Simulation summary

With PBEsol, we obtain for neodymium vanadium oxide (Nd₂V₂O₇) (Fd-3m) (-1.5% biaxial strain in the (001) plane) (remark: doubtful) a spin polarisation of the electronic states near the Fermi level of 98.45 %.
With PBEsol, we obtain for GaScN2 (R3m) (on the lattice of GaAlN2) a ⟨dNN⟩ of 1.886 angstrom and a ⟨dNN⟩ (Sc site, 4-fold coordination) of 1.962 angstrom.
Calculations on 2H-WS₂ with PBE yield a CBM effective mass of 0.54 m_e.
With PET-MAD-S 1.6 (machine-learned potential), we obtain for ZnI₂O₆ (P2₁) (-0.75% biaxial strain in the (001) plane) a ΔE vs. the undeformed cell of 0.337 meV atom⁻¹ and an average in-plane stress (tensile positive) of -0.504 GPa.
With GW (G0W0 from PBE), we obtain for GeS (R3m) (remark: doubtful: the step to a band edge, which was taken from another method's bands, may not hold here) a calculated lowest direct band-gap energy E_dir of 0.215 eV. Experiment gives GeS (Pnma) a smallest direct gap of 1.59 eV (single crystal, 295 K, photoreflectance).
Calculations on scandium indium aluminum oxide (ScInAl₂O₆) (P-3m1) (at 9 GPa) with PBEsol yield a CBM effective mass of 0.45 m_e.
Calculations on ordered Mg₀.₅Zn₀.₅O (R-3m) with PBEsol yield an energy relative to the Fmm2 phase of -17.59 meV atom⁻¹.
Calculations on a sheet of ZrTi2SnS8 (+4% biaxial strain in its plane) with PBEsol yield a CBM depth below vacuum of 5.85 eV.
With HSE03, we obtain for stannite Cu₂ZnSnSe₄ (-2.4% biaxial strain in the (110) plane) a calculated lowest direct band-gap energy E_dir of 0.330 eV. In the lab, unstrained Cu2ZnSnSe4 (I-4) shows a band gap of 1.0 eV (direct).
Calculations on silver antimonide (Ag₃Sb) (Pmm2) (+1.5% shear strain between [001] and [010]) with r2SCAN yield a N(E) within ~0.2 eV of EF of 0.275 states/eV per atom, a Fermi velocity averaged over the Fermi surface of 9.607 10⁵ m/s, a ΔE vs. the undeformed cell of 0.415 meV atom⁻¹ and a shearing stress of 0.435 GPa.
With rev-vdW-DF2, we obtain for ordered GaSe₀.₂₅S₀.₇₅ (P-3m1) (P-3m1 order with 17% unlike pairs) a CBM effective mass of 0.17 m_e.
With PBE+U, we obtain for lead zirconium titanium oxide (Pb₃ZrTi₂O₉) (Cmm2) (+4.5% shear strain between [010] and [100]) a calculated energy gap of 2.48 eV.